Simulation summary

## TaNiSb2 (space group Pnma)
r2SCAN results
bulk modulus K: 133 GPa

## rock-salt SrSe (space group Fm-3m)
r2SCAN+rVV10 results
bulk modulus K: 47 GPa
expt.: bulk modulus 45.2 GPa (powder)